Simulation summary

1. CaIrRhO6 (P312): GGA-PBEsol density 6.347 g/cm³, mean distance to the nearest neighbour 1.980 Å, lattice constant a 5.194 Å, lattice constant c 4.829 Å, mean distance from the Ca site to its 6 nearest neighbours 2.368 Å
2. Ta₂WRu (Fm3̄m): r²SCAN Poisson's ratio (Hill average) 0.294, longitudinal speed of sound in a polycrystal 5.154 km/s, transverse speed of sound in a polycrystal 2.786 km/s, elastic Debye temperature 365.3 K
3. SrAl₂S₂Se₂ (Cccm): GGA-PBEsol mean electron mass 0.25 m_e
4. Zr2TiSn (P4/mmm): SevenNet-l3i5 (machine-learned potential) bulk modulus 108 GPa
5. beta-WP₂: r²SCAN volume 14.8 Å³/atom; vs lab value: volume 14.64 Å³/atom (diffraction)
6. 2H-YCuO2 (P63/mmc): r²SCAN lowest optical phonon at the zone centre (negative if imaginary) 38.56 cm⁻¹, mean electronic relative permittivity 4.637, long-wavelength refractive index (mean over directions) 2.153, birefringence (extraordinary less ordinary index) -0.156
7. CsRbGeBr4 (I4mm), +2% biaxial strain in the (110) plane, other dimensions held: r2SCAN+D3(BJ)-ATM lowest optical phonon at the zone centre (negative if imaginary) -73.79 cm⁻¹, mean electronic relative permittivity 4.471, long-wavelength refractive index (mean over directions) 2.115
8. Ti₆GaSi (Pm3̄): r²SCAN (remark: doubtful) electron-phonon coupling constant λ 1.121, electrons' mean free path at 300 K 0.939 nm
9. CsScCdI6 (P312): DFT-LDA lowest optical phonon at the zone centre (negative if imaginary) 22.36 cm⁻¹
10. LaMn₂Ge₂ (Fmmm): HSEsol density of states within about 0.4 eV of the Fermi level 0.277 states/eV per atom, spin polarisation near the Fermi level -32.42 %, largest spin moment on one atom 4.223 μB; vs lab value: LaMn2Ge2 (I4/mmm): ordered moment 3 μB (for Mn, 2 K, neutron diffraction)
11. CsKTiF6 (P312): PET-MAD-S 1.6 (machine-learned potential) volume 21.6 Å³/atom
12. MgSc2In (P4/mmm): SG4 resistivity times mean free path, ρλ (mean over directions) 16.37 10⁻¹⁶ Ω m², resistivity times mean free path, ρλ (in the basal plane) 14.97 10⁻¹⁶ Ω m², resistivity times mean free path, ρλ (along c) 20.12 10⁻¹⁶ Ω m², Poisson's ratio (Hill average) 0.249, longitudinal speed of sound in a polycrystal 5.134 km/s, transverse speed of sound in a polycrystal 2.967 km/s